Calculated properties

When unstrained CdTe (zincblende, F-43m) is measured, the band gap is 1.43 eV (298 K). cinnabar-type CdTe in P3121 (+0.75% biaxial strain in the (0001) plane) was studied in r²SCAN0, where its computed smallest direct gap equals 1.682 eV.
Measurements on SnS2 (CdI2 type, P-3m1) find a smallest direct gap of 2.88 eV (single crystal, forbidden direct transitions, optical absorption). 4H-tin disulfide in P63mc was studied in GW (G0W0@PBE), where its computed smallest direct gap equals 2.234 eV.
Within r2SCAN meta-GGA, a 2D slab of sodium tetraiodoaluminate (NaAlI4) is found to have a computed smallest direct gap of 2.384 eV.
cubic perovskite CaSnO3 in Pm-3m was studied in DFT (PBEsol), where its computed smallest direct gap equals 2.690 eV.
Experimentally, unstrained ZnSe0.5Te0.5 (alloy, F-43m) has a band gap of 2.12 eV. ordered ZnSe0.5Te0.5 in R3m (ε_[0001] = -1%, uniaxial) was studied in RPBE, where its computed smallest direct gap equals 0.785 eV.
K2AgLuCl6 in Fm-3m was studied in HSE06+D3(BJ)-ATM, where its computed smallest direct gap equals 5.474 eV.
In the lab, unstrained GeS (Pnma) shows a smallest direct gap of 1.7 eV (single crystal, 20 K, photoreflectance). Within GLLB-SC, germanium monosulfide (GeS) in R3m (ε_[0001] = +2%, uniaxial) is found to have a computed smallest direct gap of 0.541 eV.
In experiments on Mg0.25Zn0.75O (alloy, wurtzite, P63mc), the band gap is 3.8 eV (film, 300 K, optical absorption). ordered Mg0.25Zn0.75O in I-42m (biaxially strained by +3% in the (100) plane) was studied in r2SCAN meta-GGA, where its computed smallest direct gap equals 1.711 eV.
As measured, Mg0.5Zn0.5O (alloy, P63mc) has a band gap of 4.5 eV (film). ordered Mg0.5Zn0.5O in Pmc21 (uniaxially strained by +2% along [100], zero transverse strain) was studied in PBE0@PBE, where its computed smallest direct gap equals 4.500 eV.
Within SCAN, ZrSi2O6 in C222 (+4.5% biaxial strain in the (010) plane) is found to have a computed smallest direct gap of 5.238 eV.
Measurements on unstrained Si3N4 (Fd-3m) find a band gap of 4.85 eV (powder, soft X-ray emission and absorption). beta-silicon nitride (biaxially strained by +2.4% in the (0001) plane) was studied in HSE06 hybrid DFT, where its computed smallest direct gap equals 5.955 eV.
In2GaAlO6 in R3 was studied in HSE06@PBE, where its computed smallest direct gap equals 3.922 eV.